rhombohedral Sr3Sb2O8 (R-3m, no. 166) was studied in HISS+SOC (remark: doubtful), where its directionally averaged hole effective mass (harmonic mean) equals 1.534 mₑ.
monoclinic tantalum pentoxide (Ta2O5) (C2/m, no. 12) was studied in HISS+SOC (remark: doubtful: a label or description may not fit the structure that was computed), where its calculated Eg (direct) equals 5.662 eV. Experimentally, Ta2O5 (Amm2) has a band gap of 4.0 eV (powder, diffuse reflectance).
Within HSE06 hybrid DFT, Ca2MgO3 (Immm) (at 4.5 GPa) is found to have a calculated bandgap of 5.9 eV.
PbGe3 (P-4m2) was studied in PET-OMat-S (machine-learned potential), where its isotropic shear modulus μ (Hill approximation) equals 23.34 GPa, its E_Hill equals 59.95 GPa, its C11 equals 79.27 GPa, its C12 equals 25.57 GPa, its C13 equals 34.87 GPa and its C33 equals 67.35 GPa.
Within DD-r2SCANH, AlN (F-43m) is found to have a calculated bandgap of 5.5 eV. When it is measured, the band gap is 5.34 eV (zincblende).
Within HSE12, rhombohedral ordered In0.2Ga0.8P0.4Sb0.6 (R3m, no. 160) (on the lattice of InGa4P2As3) (remark: doubtful) is found to have a calculated bandgap of 0.6 eV.
Within PBEsol+SOC, orthorhombic copper germanate (-1% uniaxial strain along [010]) (remark: not the ground state) is found to have a largest on-site spin moment of 0.612 μB and a magnitude of the largest atomic orbital magnetic moment of 0.057 μB.
InAlN2 (I-42d) (-1.5% uniaxial strain along [001]) was studied in HSE06 hybrid DFT, where its calculated Eg (direct) equals 2.528 eV. In the lab, Al0.5In0.5N (alloy, wurtzite, P63mc) shows an optical gap of 2.56 eV (film, sputtered on sapphire, degenerate n-type 10^20-10^21 cm-3, Burstein-Moss shifted).
tetragonal Zn2MgSe3 (I-4m2, no. 119) was studied in DFT (PBEsol), where its calculated bandgap equals 1.6 eV.
Within DFT (PBEsol), Li2CuAsS4 (I-42m) is found to have a C33 of 63.63 GPa, a C44 of 14.80 GPa, a VRH Poisson's ratio of 0.330, a longitudinal wave velocity of the polycrystalline aggregate of 4.876 km s⁻¹, an aggregate shear-wave velocity VS of 2.454 km s⁻¹ and a ΘD (elastic) of 307.9 K.
Within r2SCAN-L, tetragonal Au2SbCuIn2 (P-4m2, no. 115) is found to have a ΔEf of 0.0 eV per atom.
Within DFT-LDA, SiO2 (C2) (-2.4% biaxial strain in the (010) plane) is found to have a calculated Eg (direct) of 6.007 eV. Experiment gives unstrained SiO2 (P42/mnm) an optical gap of 8.75 eV (single crystal, 290 K, optical absorption threshold).
tetragonal ordered In0.2Ga0.4Al0.4As (I-4m2, no. 119) (-1.5% uniaxial strain along [110]) was studied in HSE06 hybrid DFT, where its calculated Eg (direct) equals 1.408 eV, its total energy per atom referenced to zero strain equals 1.272 meV atom⁻¹ and its uniaxial stress (tension positive) equals -1.114 GPa.
monoclinic RhYLi2O4 (P2/m, no. 10) was studied in optB88-vdW, where its V/N equals 11 Å3/atom.
trigonal Zn3BeMg2Te6 (P3m1, no. 156) was studied in HSE06 hybrid DFT, where its calculated bandgap equals 2.5 eV.
Within r2SCAN+D3(BJ)-ATM, rhombohedral In7As6Sb (R3m, no. 160) (remark: doubtful: it includes the strain energy of another functional's geometry) is found to have a ΔEf of -0.3 eV per atom.
LaIrAs (I41md) (+2% biaxial strain in the (100) plane, other dimensions held) was studied in HSE06 hybrid DFT, where its DOS within ~0.2 eV of EF equals 0.405 states/eV per atom, its total energy per atom referenced to zero strain equals 14.58 meV atom⁻¹ and its average in-plane normal stress (+ tensile, − compressive) equals 5.215 GPa.
CdSnZn2Te4 (C2/m) was studied in r2SCAN meta-GGA, where its ΔEf equals -0.3 eV per atom.
monoclinic AlB2N3 (Cm, no. 8) (-1% uniaxial strain along [100]) was studied in rev-vdW-DF2, where its total energy per atom referenced to zero strain equals 0.705 meV atom⁻¹ and its uniaxial stress (tension positive) equals -2.398 GPa.
tetragonal SnCaN2 (I-42d, no. 122) was studied in DFT (PBEsol), where its lowest optical-branch frequency at the BZ center (negative for an imaginary mode) equals 153.9 cm-1.
CaCo2SiSb (Fmm2) was studied in HISS, where its DOS within ~0.4 eV of EF equals 0.203 states/eV per atom.
Within AM05, rhombohedral MnCr3Hf2 (R-3m, no. 166) (+3.6% uniaxial strain along [11-20], other dimensions held) is found to have a DOS within ~0.2 eV of EF of 0.722 states/eV per atom, a total energy per atom referenced to zero strain of 16.68 meV atom⁻¹ and a uniaxial stress (tension positive) of 10.43 GPa.
tetragonal GaPd2MgSr (I-4m2, no. 119) was studied in PET-OMAD-S (machine-learned potential), where its lowest optical-branch frequency at the BZ center (negative for an imaginary mode) equals 97.27 cm-1.
Within DFT-LDA, rhombohedral tungsten disulfide (+3.6% uniaxial strain along [11-20], other dimensions held) is found to have a total energy per atom referenced to zero strain of 16.88 meV atom⁻¹ and a uniaxial stress (tension positive) of 8.568 GPa.
tetragonal NiIrCaP2 (I-4m2, no. 119) was studied in DFT (PBEsol) (remark: without LO-TO splitting), where its highest phonon wavenumber at q = 0 (without LO–TO splitting) equals 376 cm-1.
orthorhombic Mg4PbSe5 (Imm2, no. 44) was studied in DFT (PBEsol), where its ΔEf equals -1.0 eV per atom.
Within HSE12, rhombohedral GaCdAsS (R3m, no. 160) (+2% biaxial strain in the (0001) plane, other dimensions held) is found to have a calculated Eg (direct) of 1.465 eV.
Within PET-OMAD-S (machine-learned potential), trigonal ordered In0.5Ga0.5N (P3m1, no. 156) (-3% uniaxial strain along [0001], other dimensions held) is found to have a total energy per atom referenced to zero strain of 11.59 meV atom⁻¹ and a uniaxial stress (tension positive) of -9.296 GPa.
Within r2SCAN+rVV10, rhombohedral GeBi2STe3 (R3m, no. 160) is found to have an effective mass of electrons of 1.44 mₑ.
CaAg4P2 (Cmmm) (-0.8% biaxial strain in the (001) plane) was studied in PET-MAD-S 1.6 (machine-learned potential), where its V/N equals 18 Å3/atom.
tetragonal ordered Zr0.25Ti0.75CoSi (I4mm, no. 107) was studied in DFT (PBEsol), where its longitudinal wave velocity of the polycrystalline aggregate equals 7.202 km s⁻¹, its aggregate shear-wave velocity VS equals 4.052 km s⁻¹ and its ΘD (elastic) equals 564.8 K.
orthorhombic BeHg3SeTe3 (Pmm2, no. 25) was studied in SOGGA, where its lowest optical-branch frequency at the BZ center (negative for an imaginary mode) equals 20.31 cm-1.